Relaxed structures from a DFT study of Si on Pb's site in PbZrO3 (Pbam)

They can include metastable forms and reference structures, such as a clean host or a free molecule. Learned potentials proposed many of the starting structures, and made any amorphous part.

A periodic cell (O96Pb31SiZr32, charge +1, atomic moments summing to 0.5 μB), relaxed in r2SCAN:
160
Lattice="0 11.8259 -8.2202 0 -11.8259 -8.2202 -11.8314 0 -8.2202" pbc="T T T"
O -8.813 -0.034 -22.364
O -11.827 0.019 -22.205
O -10.275 4.048 -20.584
O -10.509 -1.83 -20.547
Pb -10.592 1.403 -20.443
O -11.828 0.005 -18.878
O -5.935 -0.021 -18.882
O -8.908 0.042 -18.686
Zr -10.324 -7.317 -18.493
Zr -10.284 -1.474 -18.49
Zr -7.43 1.467 -18.499
Zr -10.409 4.453 -18.511
O -11.605 2.787 -18.269
O -8.667 3.106 -18.295
O -9.028 -3.065 -18.238
O -6.078 -2.844 -18.22
O -5.715 2.81 -18.245
O -11.559 -9.024 -17.849
Si -11.375 -9.876 -16.441
Pb -7.597 -7.41 -16.441
O -9.948 -6.965 -16.441
O -7.691 -4.794 -16.44
Pb -10.064 -4.375 -16.439
Pb -7.125 -1.537 -16.439
O -10.654 -1.134 -16.44
O -4.743 -1.125 -16.44
O -7.105 1.139 -16.44
Pb -10.593 1.545 -16.441
Pb -4.697 1.527 -16.441
Pb -7.681 4.399 -16.441
O -10.072 4.731 -16.44
O -7.71 7.08 -16.44
Pb -10.084 7.519 -16.44
O -10.62 10.526 -16.44
O -11.558 -9.025 -15.032
O -6.075 -2.847 -14.662
O -8.613 -8.658 -14.565
O -9.024 -3.063 -14.644
O -3.145 -3.087 -14.639
O -0.209 -2.81 -14.579
O -11.602 2.784 -14.611
O -5.713 2.809 -14.636
O -8.665 3.108 -14.585
O -2.719 3.091 -14.623
O -9.091 8.722 -14.57
Zr -7.477 -10.342 -14.409
Zr -4.492 -7.38 -14.382
Zr -10.324 -7.317 -14.388
Zr -7.333 -4.439 -14.375
Zr -10.284 -1.474 -14.39
Zr -4.409 -1.487 -14.38
Zr -7.43 1.467 -14.382
Zr -4.488 4.439 -14.381
Zr -10.409 4.453 -14.37
Zr -7.335 7.376 -14.381
Zr -10.291 10.428 -14.402
O -2.971 0.009 -14.271
Zr -1.584 1.417 -14.286
O -5.949 -5.946 -14.237
O -8.909 0.044 -14.195
O -5.927 5.897 -14.234
O -8.904 -5.873 -14.002
O -2.977 -5.898 -14.003
O -11.829 0.004 -14.002
O -5.936 -0.022 -13.999
O -8.886 5.909 -14.004
O -2.965 5.92 -14.023
Pb -4.788 -10.34 -12.387
Pb -1.787 -7.34 -12.353
Pb -10.591 1.404 -12.439
Pb -10.021 7.446 -12.418
Pb -4.125 7.385 -12.353
Pb -7.104 10.39 -12.392
O -7.217 -9.975 -12.338
O -4.295 -7.743 -12.33
Pb -7.679 -7.41 -12.321
Pb -4.125 -4.441 -12.306
O -7.543 -4.077 -12.329
O -1.636 -4.093 -12.323
O -10.509 -1.83 -12.333
O -4.575 -1.837 -12.329
Pb -1.125 -1.538 -12.317
Pb -7.105 -1.436 -12.267
Pb -4.788 1.486 -12.276
O -7.217 1.85 -12.323
O -1.284 1.884 -12.342
O -10.275 4.048 -12.297
O -4.295 4.083 -12.331
Pb -7.679 4.416 -12.341
Pb -1.787 4.486 -12.31
O -7.542 7.749 -12.331
O -4.575 9.989 -12.331
Pb -10.021 -4.38 -12.242
O -8.885 -5.918 -10.657
O -11.827 0.019 -10.675
O -2.976 5.927 -10.657
O -8.903 5.952 -10.659
O -2.965 -5.907 -10.638
O -5.917 -0.003 -10.648
O -8.811 -0.037 -10.518
O -0.041 -5.975 -10.376
O -5.927 -5.928 -10.427
O -2.953 0.012 -10.424
O -5.948 5.881 -10.422
O -0.023 5.896 -10.438
Zr -4.488 -7.387 -10.28
Zr -1.415 -4.454 -10.276
Zr -7.336 -4.45 -10.279
Zr -4.368 -1.459 -10.285
Zr -10.292 -1.397 -10.258
Zr -7.477 1.484 -10.253
Zr -1.526 1.471 -10.268
Zr -4.492 4.446 -10.279
Zr -7.333 7.387 -10.285
Zr -1.431 7.377 -10.277
Zr -4.409 10.339 -10.28
O -9.093 -3.106 -10.091
O -5.688 2.784 -10.054
O -8.616 3.166 -10.096
O -0.212 9.018 -10.081
O -2.721 -8.737 -10.037
O -3.148 -3.094 -10.036
O -6.105 -2.822 -10.032
O -0.191 -2.81 -10.049
O -2.739 3.114 -10.048
O -3.148 8.736 -10.023
O -1.018 -10.686 -8.22
Pb -1.78 -7.344 -8.221
O -4.154 -7.06 -8.22
O -1.785 -4.74 -8.22
Pb -4.18 -4.356 -8.22
Pb -7.101 -1.536 -8.22
Pb -1.212 -1.532 -8.22
O -4.732 -1.147 -8.22
O -7.087 1.148 -8.22
O -1.178 1.161 -8.22
Pb -4.69 1.517 -8.221
Pb -1.737 4.397 -8.221
O -4.127 4.761 -8.22
O -1.768 7.065 -8.22
Pb -4.183 7.448 -8.22
Pb -1.188 10.22 -8.22
O -3.145 -3.092 -6.405
O -6.103 -2.824 -6.409
O -0.189 -2.812 -6.392
O -5.686 2.783 -6.387
O -2.736 3.116 -6.39
Zr -1.414 -4.454 -6.165
Zr -4.367 -1.459 -6.155
Zr -1.526 1.471 -6.173
Zr -1.431 7.377 -6.164
O -0.041 -5.975 -6.064
O -2.954 0.013 -6.017
O -0.025 5.894 -6.002
O -5.918 -0.004 -5.793
O -1.636 -4.093 -4.118
Pb -1.125 -1.538 -4.122
O -1.283 1.884 -4.099
O -2.97 0.008 -2.168
Zr -1.584 1.417 -2.155

A periodic cell (O48Pb15SiZr16), relaxed in r2SCAN with forces of up to 0.16 eV/Å left:
80
Lattice="-5.9157 0 8.2202 5.9157 0 8.2202 0 11.8259 0" pbc="T T T"
O -0.216 8.998 1.848
Zr 1.419 4.392 2.015
O 0.075 2.93 2.064
Zr -1.402 7.354 2.071
O 0.091 5.975 2.185
O -0.003 11.806 2.436
Pb 1.769 7.396 3.987
Pb 1.088 1.551 4.121
O -1.376 1.77 4.111
O 1.675 4.118 4.118
O -1.629 7.726 4.111
O 1.343 9.97 4.112
Pb -1.175 10.388 4.123
Pb -1.769 4.367 4.164
O 0.018 0.004 5.803
O -2.98 5.918 5.763
O 2.962 5.92 5.832
O -0.059 5.856 6.038
O -2.813 11.683 5.976
Zr 4.263 1.46 6.057
Zr 1.422 4.468 6.149
Zr 1.522 10.324 6.139
O 2.969 11.798 6.08
Zr -1.577 1.445 6.174
Zr -1.427 7.374 6.154
Zr -4.338 10.354 6.164
O 0.209 2.794 6.331
O -2.691 3.171 6.294
O -3.15 8.705 6.34
O 3.139 3.07 6.424
O -0.188 8.992 6.399
O 2.797 8.748 6.454
Si -5.234 1.437 7.559
O -1.173 1.177 8.212
O 4.915 1.307 8.178
Pb 1.204 1.518 8.212
Pb -1.752 4.368 8.201
Pb 4.155 4.356 8.218
O -4.082 4.782 8.215
O 1.776 4.756 8.218
O -1.782 7.081 8.22
O 4.157 7.082 8.227
Pb 1.79 7.449 8.204
Pb -4.208 7.553 8.245
Pb 4.747 10.2 8.196
O -4.644 10.349 8.23
Pb -1.21 10.313 8.194
O 1.158 10.645 8.215
O 3.109 3.04 10.004
O 0.213 2.782 10.099
O -3.187 8.674 10.142
O 2.751 8.728 10.055
O -0.254 9.069 10.146
Zr -1.583 1.44 10.233
O -2.705 3.148 10.15
Zr 4.451 1.487 10.251
Zr 1.439 4.446 10.274
Zr -1.425 7.352 10.251
Zr -4.389 10.407 10.265
Zr 1.562 10.386 10.256
O 2.971 0.025 10.353
O -0.001 5.901 10.427
O 0.03 0.041 10.544
O -2.853 11.712 10.48
O 2.961 5.894 10.648
O -2.922 5.907 10.679
Pb 1.196 1.511 12.105
Pb -1.179 10.207 12.134
Pb -1.812 4.465 12.243
O -1.273 1.738 12.329
O 1.61 4.046 12.333
Pb 1.833 7.363 12.321
O -1.623 7.763 12.326
O 1.279 10.14 12.34
O 0.013 5.904 14.248
Zr 1.449 4.464 14.392
Zr -1.427 7.363 14.364
O 0.221 0.274 14.47
O -0.217 9.043 14.562
O 0.223 2.782 14.745

A periodic cell (O48Pb15SiZr16, charge +2), relaxed in r2SCAN:
80
Lattice="-5.9157 0 8.2202 5.9157 0 8.2202 0 11.8259 0" pbc="T T T"
O -0.084 8.986 1.595
O 0.124 2.866 1.971
Zr 1.425 4.379 2.018
O 0.065 5.956 2.135
Zr -1.374 7.386 2.073
Zr 1.469 10.444 2.062
O -0.09 11.786 2.505
O 1.403 9.989 4.048
Pb 1.081 1.525 4.13
O -1.4 1.829 4.096
O 1.672 4.184 4.112
Pb 1.783 7.29 4.066
O -1.649 7.743 4.097
Pb -1.348 10.487 4.119
Pb -1.718 4.345 4.204
O -3.069 5.963 5.811
O -0.107 11.761 5.754
O 2.86 6.065 5.899
O -2.977 11.822 5.875
O 2.744 0.095 5.972
Zr 4.12 1.441 6
O -0.104 5.803 6.024
Zr 1.444 10.277 6.104
Zr -1.581 1.44 6.169
Zr -4.397 4.343 6.25
Zr 1.434 4.446 6.153
Zr -1.448 7.35 6.15
O 0.282 2.735 6.295
O -2.53 3.275 6.275
O 3.25 3.181 6.389
O -0.131 8.916 6.41
O -3.051 8.855 6.521
O 2.918 8.876 6.505
O 4.872 1.154 8.128
Pb 1.808 7.359 8.139
O -1.218 1.209 8.21
Pb 1.189 1.482 8.224
Pb -1.641 4.426 8.235
O 1.778 4.739 8.225
O -4.015 4.793 8.242
O -1.71 7.02 8.217
O 4.172 7.043 8.216
Pb 4.402 10.05 8.177
Pb -1.276 10.252 8.182
O 1.18 10.703 8.191
O -4.636 11.504 8.183
Pb 4.192 4.441 8.275
Pb -4.214 7.409 8.287
O -3.099 8.866 9.932
O 2.892 8.86 9.915
O 3.129 3.072 10.029
O 0.223 2.775 10.108
O -0.23 9.074 10.12
Zr -1.573 1.461 10.243
O -2.686 3.181 10.174
Zr -1.424 7.357 10.243
Zr 1.533 10.369 10.219
Zr 4.442 1.502 10.257
Zr 1.452 4.42 10.294
O 2.9 0.081 10.413
O -0.018 5.882 10.453
O -2.876 11.757 10.548
O -0.007 0.022 10.595
O -2.974 6.001 10.647
O 2.922 5.976 10.593
Pb -1.32 10.265 12.019
Pb 1.275 1.442 12.102
Pb -1.764 4.436 12.185
O -1.296 1.843 12.344
Pb 1.791 7.207 12.284
O -1.61 7.765 12.339
O 1.351 10.061 12.329
O 1.604 4.052 12.376
O -0.018 0.113 14.267
O -0.061 5.714 14.317
Zr 1.536 10.28 14.287
Zr -1.357 7.312 14.357
O -0.058 8.939 14.79
O 0.808 2.387 15.094
Si 0.466 0.896 15.678

A periodic cell (O48Pb15SiZr16, charge +2), relaxed in r2SCAN:
80
Lattice="-5.9157 0 8.2202 5.9157 0 8.2202 0 11.8259 0" pbc="T T T"
O -0.108 9.004 1.61
Zr 1.425 4.376 2.03
Zr -1.396 7.376 2.031
O 0.09 2.87 2.085
O 0.052 5.952 2.104
O -0.12 11.794 2.468
Pb 1.097 1.556 4.016
Pb -1.728 4.215 4.02
Pb 1.782 7.323 3.997
O 1.265 10.045 4.042
Pb -1.237 10.396 4.044
O 1.664 4.2 4.109
O -1.629 7.711 4.085
O -1.428 1.742 4.152
O 2.754 0.111 5.927
O -3.149 6.036 5.896
O 2.768 6.101 5.939
O -0.29 11.609 5.926
Zr 4.22 1.41 6.128
Zr 1.424 4.436 6.146
O -0.137 5.747 6.11
Zr -1.436 7.321 6.133
Zr 1.472 10.297 6.087
O -3.366 0.374 6.229
Zr -1.509 1.513 6.188
O 3.319 3.24 6.236
Zr -4.392 4.354 6.228
O 0.287 2.689 6.284
O -2.552 3.293 6.304
O -0.031 8.813 6.453
O 2.944 8.9 6.503
O -2.916 8.958 6.49
Si -4.779 0.771 7.022
Pb 1.785 7.38 8.061
Pb -1.224 10.263 8.063
O -1.213 1.254 8.249
O 4.357 1.3 8.165
Pb 1.244 1.435 8.225
Pb -1.648 4.43 8.236
Pb 4.212 4.372 8.222
O 1.805 4.606 8.217
O -4.054 4.777 8.247
O -1.733 7.046 8.223
O 4.169 6.977 8.204
Pb 4.417 10.14 8.168
O 1.223 10.71 8.177
O -4.701 11.438 8.212
Pb -4.157 7.268 8.379
O 2.918 8.869 9.855
O 0.238 2.762 10.137
O -3.082 8.92 10.07
O -0.205 9.044 10.118
Zr 4.411 1.452 10.163
O -2.723 3.157 10.188
Zr 1.528 10.332 10.21
Zr -4.462 10.465 10.195
Zr -1.566 1.47 10.269
O 3.135 3.111 10.251
Zr 1.44 4.428 10.266
Zr -1.405 7.346 10.258
O 2.843 0.078 10.425
O 0.001 5.898 10.413
O -3.053 6.061 10.528
O 2.917 5.97 10.59
O -2.932 11.811 10.598
O -0.034 11.806 10.605
Pb -1.427 10.273 11.91
Pb 1.285 1.476 11.984
Pb -1.742 4.296 12.294
Pb 1.78 7.133 12.254
O -1.634 7.69 12.341
O 1.443 9.994 12.304
O -1.238 1.872 12.365
O 1.563 4.133 12.384
Zr 1.449 10.065 14.24
O 0.007 0.013 14.259
O -0.164 5.607 14.345
Zr -1.404 7.247 14.358
O -0.041 8.835 14.755
O 0.73 2.339 15.079

A periodic cell (O96Pb31SiZr32, charge -2), relaxed in r2SCAN:
160
Lattice="0 11.8259 -8.2202 0 -11.8259 -8.2202 -11.8314 0 -8.2202" pbc="T T T"
Pb -10.675 1.752 -20.556
O -10.491 -1.834 -20.547
O -5.869 0.029 -18.881
O -11.791 5.953 -18.667
Zr -10.355 -7.362 -18.507
Zr -10.289 -1.446 -18.517
O -8.745 -0.139 -18.465
Zr -7.468 1.451 -18.534
O -11.712 2.853 -18.497
Zr -10.394 4.481 -18.485
O -5.765 2.844 -18.255
O -9.084 -3.111 -18.24
O -6.088 -2.852 -18.235
O -8.709 3.061 -18.198
O -11.596 -9.059 -18.016
Si -11.164 -10.046 -16.619
O -9.979 -6.997 -16.467
O -7.693 -4.82 -16.464
O -4.744 -1.114 -16.466
O -7.069 1.166 -16.455
Pb -10.599 1.494 -16.459
Pb -4.699 1.492 -16.477
Pb -7.69 4.327 -16.46
Pb -7.633 -7.366 -16.436
Pb -10.07 -4.4 -16.442
Pb -7.134 -1.5 -16.438
O -10.697 -1.112 -16.449
O -10.11 4.712 -16.436
O -7.678 7.199 -16.436
Pb -10.114 7.631 -16.449
O -10.558 10.259 -16.441
O -11.6 -8.991 -15.331
O -3.097 -3.057 -14.707
O -8.994 -3.041 -14.703
O -6.004 -2.916 -14.685
O -8.653 3.089 -14.652
O -11.56 2.745 -14.579
O -5.658 2.766 -14.593
O -2.631 3.157 -14.625
O -8.677 -8.724 -14.505
O -0.208 -2.831 -14.512
O -9.114 8.671 -14.501
Zr -7.47 -10.364 -14.424
Zr -10.408 -7.42 -14.429
Zr -4.514 -7.381 -14.389
Zr -7.341 -4.423 -14.391
Zr -10.3 -1.487 -14.397
Zr -4.354 -1.434 -14.399
O -2.899 0.01 -14.433
Zr -7.414 1.449 -14.376
Zr -4.465 4.441 -14.393
Zr -10.401 4.452 -14.382
Zr -7.34 7.348 -14.38
Zr -10.268 10.424 -14.387
O -5.988 -5.981 -14.262
O -8.942 0.059 -14.293
Zr -1.398 1.507 -14.327
O -5.902 5.895 -14.231
O -8.689 11.663 -14.225
O -8.923 -5.917 -14.118
O -5.949 -0.062 -14.068
O -0.009 -0.048 -14.062
O -2.996 -5.893 -14.007
O -8.87 5.882 -14.012
O -2.988 5.917 -14.024
Pb -10.605 1.447 -12.477
Pb -1.586 4.25 -12.486
Pb -4.788 -10.361 -12.377
Pb -7.719 -7.367 -12.441
Pb -1.813 -7.363 -12.381
O -10.47 -1.856 -12.354
Pb -1.137 -1.482 -12.378
Pb -4.601 1.531 -12.357
Pb -10.033 7.448 -12.421
Pb -7.084 10.345 -12.43
O -7.183 -9.992 -12.349
O -4.296 -7.74 -12.338
O -10.096 -7.634 -12.332
Pb -4.116 -4.424 -12.269
O -7.57 -4.138 -12.35
O -1.669 -4.083 -12.319
O -4.464 -1.781 -12.341
O -2.035 1.58 -12.3
O -7.338 1.792 -12.334
O -10.24 4.029 -12.318
O -4.281 4.013 -12.332
Pb -7.688 4.38 -12.278
Pb -4.091 7.327 -12.347
O -7.558 7.736 -12.328
O -4.545 9.977 -12.332
Pb -10.026 -4.382 -12.205
Pb -7.093 -1.405 -12.213
O -2.953 -5.931 -10.651
O -11.814 -0.018 -10.734
O -0.008 0.022 -10.661
O -8.901 5.918 -10.669
O -8.837 -5.932 -10.575
O -5.895 -0.005 -10.633
O -3.029 5.957 -10.564
O -8.725 -0.14 -10.544
O -0.026 -5.964 -10.401
O -5.861 -5.867 -10.411
O -5.987 5.832 -10.423
Zr -4.501 -7.401 -10.284
Zr -7.333 -4.464 -10.277
Zr -1.412 -4.459 -10.283
Zr -4.387 -1.479 -10.274
Zr -10.3 -1.385 -10.264
Zr -1.562 1.423 -10.306
Zr -7.466 1.475 -10.267
Zr -4.465 4.439 -10.296
Zr -7.35 7.376 -10.295
Zr -1.438 7.358 -10.273
Zr -4.404 10.339 -10.29
O -9.133 -3.151 -10.176
O -2.941 -0.08 -10.155
O -0.238 9.025 -10.173
O -2.765 -8.776 -10.058
O -6.153 -2.782 -10.133
O -8.603 3.174 -10.133
O -3.197 -3.16 -10.05
O -0.206 -2.817 -10.038
O -5.718 2.78 -10.047
O -3.131 8.754 -9.985
O -2.833 3.025 -9.912
O -0.988 -10.743 -8.316
Pb -1.703 -7.425 -8.278
Pb -4.675 1.524 -8.268
O -4.167 -7.094 -8.226
O -1.787 -4.745 -8.225
Pb -4.164 -4.412 -8.221
Pb -7.131 -1.525 -8.202
Pb -1.223 -1.531 -8.243
O -4.787 -1.241 -8.199
O -7.077 1.099 -8.223
O -1.139 1.191 -8.211
Pb -1.778 4.344 -8.239
O -4.153 4.743 -8.208
O -1.717 7.051 -8.216
Pb -4.183 7.468 -8.223
Pb -1.232 10.293 -8.154
O -3.142 -3.119 -6.405
O -0.148 -2.885 -6.404
O -5.714 2.787 -6.411
O -2.729 3.111 -6.384
O -6.149 -2.796 -6.311
Zr -1.422 -4.475 -6.165
Zr -4.362 -1.48 -6.156
Zr -1.521 1.446 -6.176
Zr -1.433 7.372 -6.168
O -2.949 -0.004 -6.056
O -0.116 -6.074 -6.047
O -0.034 5.87 -5.973
O -5.878 0.003 -5.776
O -0.007 -0.026 -5.799
O -1.666 -4.113 -4.123
Pb -1.133 -1.563 -4.057
O -1.272 1.865 -4.118
O -2.913 -0.049 -2.18
Zr -1.563 1.419 -2.145

A periodic cell (O48Pb15SiZr16, charge -2), relaxed in r2SCAN:
80
Lattice="-5.9157 0 8.2202 5.9157 0 8.2202 0 11.8259 0" pbc="T T T"
O 0.192 2.77 1.417
O -0.203 8.931 1.865
Zr 1.47 4.431 2.055
O -0.091 5.803 2.071
Zr -1.454 7.327 2.096
O -0.002 11.79 2.414
Pb 1.795 7.403 4.019
O -1.18 1.833 4.103
O 1.151 4.063 4.099
O -1.677 7.677 4.119
O 1.401 10.005 4.096
Pb -1.582 4.353 4.192
Pb -1.14 10.318 4.206
Pb 1.151 1.492 4.259
O -3.044 5.926 5.799
O 2.848 5.919 5.816
O 0.056 11.82 5.787
O -2.74 3.186 5.945
O 2.989 11.789 6.003
Zr 4.355 1.423 6.117
O -0.12 5.82 6.102
Zr 1.56 10.297 6.145
O -2.763 11.683 6.062
O 3.163 3.098 6.188
Zr -4.44 4.427 6.185
Zr 1.433 4.438 6.157
Zr -1.445 7.386 6.204
O -0.186 9.004 6.246
Zr -4.359 10.441 6.188
Zr -1.55 1.496 6.319
O -3.212 8.672 6.282
O 0.191 2.741 6.437
O 2.791 8.707 6.437
O 4.823 1.141 8.226
Pb 1.125 1.323 8.226
Si -5.318 1.782 8.225
O -2.069 2.039 8.228
Pb -1.706 4.324 8.246
Pb 4.172 4.432 8.24
O -4.04 4.651 8.229
O 1.753 4.713 8.228
O 4.079 7.007 8.229
O -1.807 7.166 8.23
Pb 1.749 7.434 8.238
Pb -4.219 7.634 8.235
Pb 4.756 10.178 8.242
O -4.646 10.264 8.231
O 1.27 10.491 8.229
Pb -1.164 10.556 8.231
O 0.197 2.736 10.012
O 2.812 8.726 10.011
Zr -1.548 1.496 10.141
O -3.199 8.682 10.177
O -0.164 8.98 10.218
Zr 4.359 1.425 10.338
O 3.176 3.116 10.267
Zr 1.43 4.437 10.304
Zr -1.447 7.386 10.258
Zr 1.56 10.3 10.316
Zr -4.356 10.441 10.276
O -0.143 5.798 10.356
O -2.775 11.696 10.403
O 2.978 11.804 10.45
O -2.717 3.212 10.493
O 2.827 5.938 10.633
O -3.058 5.937 10.658
O 0.047 11.811 10.661
Pb 1.149 1.482 12.208
O -1.183 1.833 12.349
Pb -1.581 4.361 12.268
O -1.679 7.677 12.343
Pb -1.138 10.308 12.262
O 1.149 4.064 12.355
O 1.406 10.006 12.365
Pb 1.789 7.404 12.46
O 0.01 11.8 14.033
O -0.065 5.824 14.376
Zr -1.449 7.325 14.371
O -0.216 8.946 14.588
O 0.189 2.774 15.04

A periodic cell (O48Pb15SiZr16, charge -2), relaxed in r2SCAN with forces of up to 0.11 eV/Å left:
80
Lattice="-5.9157 0 8.2202 5.9157 0 8.2202 0 11.8259 0" pbc="T T T"
O 0.208 2.743 1.35
O -0.094 8.884 1.941
Zr -1.419 7.38 2.03
O -0.164 5.751 2.064
O -0.079 11.713 2.369
O -1.175 1.833 4.016
O 1.128 4.078 4.033
Pb -1.564 4.29 4.072
Pb 1.797 7.407 4.132
O -1.697 7.675 4.102
O 1.371 10.004 4.125
Pb -1.163 10.384 4.099
Pb 1.144 1.543 4.272
O -3.111 5.975 5.794
O 2.79 5.984 5.841
O -2.874 11.755 5.847
O -0.033 11.783 5.815
O 3.177 3.203 5.956
O 2.965 0.005 6.102
O -2.736 3.165 6.085
Zr 1.436 4.44 6.108
Zr -1.467 7.359 6.146
Zr -4.358 10.409 6.129
Zr -1.598 1.476 6.174
Zr -4.444 4.475 6.193
O -0.151 5.789 6.153
Zr 1.537 10.35 6.165
Zr 4.396 1.445 6.304
O 0.225 2.701 6.304
O 2.762 8.734 6.374
O -3.105 8.76 6.388
O -0.178 8.937 6.402
O -1.363 1.229 8.212
Pb 1.236 1.547 8.215
Si -5.112 1.769 8.209
O 3.647 1.964 8.212
Pb 4.142 4.299 8.217
O 1.666 4.45 8.211
Pb -1.641 4.523 8.216
O -4.01 4.757 8.213
O -1.831 6.997 8.211
O 4.1 7.106 8.214
Pb 1.771 7.484 8.226
Pb -4.242 7.643 8.22
Pb -1.196 10.251 8.225
O -4.628 10.361 8.211
O 1.173 10.585 8.213
Pb 4.877 10.593 8.225
O 2.779 8.748 10.046
O -3.088 8.771 10.024
O -0.166 8.923 10.015
Zr 4.394 1.447 10.122
O 0.228 2.699 10.117
Zr -4.447 4.477 10.232
O 2.948 0.021 10.327
Zr -1.6 1.475 10.254
O -2.728 3.176 10.334
Zr 1.435 4.44 10.319
O -0.167 5.774 10.262
Zr -1.469 7.358 10.283
Zr 1.537 10.349 10.265
Zr -4.358 10.404 10.301
O 3.187 3.215 10.463
O -3.125 5.988 10.623
O 2.776 5.995 10.581
O -2.888 11.767 10.572
O -0.041 11.779 10.604
Pb 1.138 1.535 12.159
Pb 1.799 7.402 12.317
O -1.697 7.675 12.324
O 1.367 10.004 12.3
Pb -1.162 10.377 12.347
O -1.181 1.836 12.404
O 1.127 4.082 12.39
Pb -1.568 4.286 12.355
O -0.058 11.737 14.029
O -0.144 5.773 14.365
Zr -1.421 7.382 14.402
O -0.121 8.916 14.477
O 0.208 2.747 15.073

A periodic cell (O48Pb15SiZr16, charge +2), relaxed in HSE06 with forces of up to 0.16 eV/Å left:
80
Lattice="-5.9157 0 8.2202 5.9157 0 8.2202 0 11.8259 0" pbc="T T T"
O 0.492 2.449 1.357
O -0.049 8.927 1.627
O -0.092 5.73 2.1
Zr -1.355 7.337 2.06
Zr 1.476 10.475 2.143
O -0.159 11.72 2.537
O -1.254 1.908 4.091
O 1.537 4.116 4.057
Pb 1.843 7.288 4.128
O -1.657 7.682 4.097
O 1.442 10.023 4.084
Pb -1.758 4.353 4.182
Pb 1.157 1.436 4.264
Pb -1.313 10.395 4.26
O -2.91 0 5.838
O -0.044 11.792 5.786
O -3.075 5.992 5.851
O 2.852 6.023 5.883
O 2.848 0.086 5.975
O -0.094 5.816 6.047
Zr 4.32 1.394 6.069
Zr 1.442 4.432 6.128
Zr -1.562 1.47 6.185
O -2.625 3.211 6.244
Zr -4.427 4.406 6.232
Zr -1.426 7.351 6.172
Zr 1.505 10.31 6.181
O 0.277 2.739 6.329
O 3.247 3.134 6.28
O -0.143 8.953 6.363
O 2.919 8.856 6.505
O -3.084 8.936 6.566
O -4.716 0.014 8.213
O -1.221 1.246 8.218
O 4.709 1.161 8.217
Si -5.463 1.488 8.215
Pb 1.186 1.515 8.216
Pb -1.653 4.443 8.217
Pb 4.144 4.421 8.214
O 1.776 4.639 8.217
O -4.007 4.729 8.217
O 4.164 7.031 8.218
O -1.701 7.054 8.218
Pb 1.834 7.375 8.22
Pb -4.175 7.541 8.218
Pb 4.495 10.079 8.22
Pb -1.301 10.176 8.219
O 1.227 10.676 8.217
O -3.081 8.937 9.869
O 2.921 8.859 9.927
O 0.281 2.737 10.106
O -0.141 8.95 10.069
Zr -1.562 1.47 10.25
O 3.252 3.139 10.156
O -2.623 3.214 10.191
Zr -4.427 4.406 10.203
Zr 1.442 4.433 10.305
Zr -1.427 7.351 10.264
Zr 1.504 10.31 10.255
Zr 4.32 1.394 10.364
O -0.098 5.812 10.387
O 2.847 0.088 10.454
O -2.914 0.004 10.599
O -3.078 5.993 10.585
O 2.848 6.029 10.552
O -0.046 11.791 10.649
Pb 1.157 1.439 12.169
Pb -1.758 4.358 12.25
Pb -1.312 10.396 12.179
O -1.252 1.912 12.343
Pb 1.843 7.287 12.314
O -1.657 7.68 12.339
O 1.444 10.026 12.35
O 1.539 4.117 12.377
O -0.16 11.718 13.894
O -0.089 5.732 14.333
Zr 1.476 10.477 14.294
Zr -1.355 7.338 14.376
O -0.05 8.928 14.807
O 0.49 2.449 15.074

A periodic cell (O48Pb15SiZr16), relaxed in HSE06 with forces of up to 0.11 eV/Å left:
80
Lattice="-5.9157 0 8.2202 5.9157 0 8.2202 0 11.8259 0" pbc="T T T"
O 0.201 2.834 1.416
O -0.179 8.952 1.875
Zr 1.437 4.474 2.014
O -0.032 5.855 2.144
Zr -1.42 7.345 2.069
O -0.013 11.792 2.422
Pb 1.84 7.443 4.027
O -1.248 1.845 4.08
O 1.531 4.084 4.066
O -1.655 7.682 4.109
O 1.356 10.023 4.12
Pb -1.108 10.337 4.14
Pb -1.828 4.42 4.209
Pb 1.145 1.472 4.286
O 0.006 0 5.81
O -2.997 5.927 5.806
O 2.897 5.92 5.85
O -2.857 11.763 5.928
O -0.098 5.828 6.044
O 2.95 0.031 6.063
Zr 4.378 1.431 6.125
Zr 1.419 4.466 6.132
Zr -1.576 1.471 6.185
O -2.686 3.172 6.248
Zr -1.424 7.377 6.167
Zr 1.554 10.348 6.167
Zr -4.357 10.454 6.158
O 0.235 2.756 6.32
O -3.156 8.726 6.3
O 3.152 3.051 6.359
O 2.788 8.755 6.417
O -0.181 8.996 6.369
O -1.181 1.22 8.218
O 4.887 1.172 8.217
Pb 1.197 1.598 8.216
Si -5.284 1.864 8.217
Pb -1.743 4.428 8.216
Pb 4.103 4.37 8.217
O 1.688 4.631 8.216
O -4.033 4.777 8.217
O -1.771 7.121 8.218
O 4.144 7.119 8.217
Pb 1.816 7.461 8.221
Pb -4.186 7.658 8.218
Pb 4.807 10.167 8.22
O -4.64 10.325 8.216
Pb -1.153 10.281 8.22
O 1.165 10.64 8.216
O 2.793 8.76 10.014
O 0.239 2.753 10.116
O 3.155 3.055 10.078
O -3.15 8.731 10.13
O -0.176 8.991 10.062
Zr -1.577 1.47 10.249
O -2.681 3.177 10.185
Zr 4.377 1.43 10.309
Zr 1.417 4.469 10.3
Zr -1.426 7.38 10.269
Zr 1.554 10.348 10.268
Zr -4.357 10.452 10.277
O 2.946 0.034 10.369
O -0.106 5.822 10.387
O -2.86 11.766 10.507
O -3.001 5.931 10.631
O 2.894 5.925 10.58
O 0.004 11.824 10.623
Pb 1.144 1.476 12.144
Pb -1.824 4.421 12.219
O -1.654 7.683 12.327
O 1.356 10.021 12.314
Pb -1.107 10.338 12.302
O -1.249 1.846 12.355
O 1.531 4.086 12.367
Pb 1.838 7.447 12.421
O -0.012 11.792 14.012
O -0.028 5.859 14.291
Zr 1.438 4.473 14.42
Zr -1.42 7.344 14.368
O -0.183 8.954 14.558
O 0.201 2.836 15.019
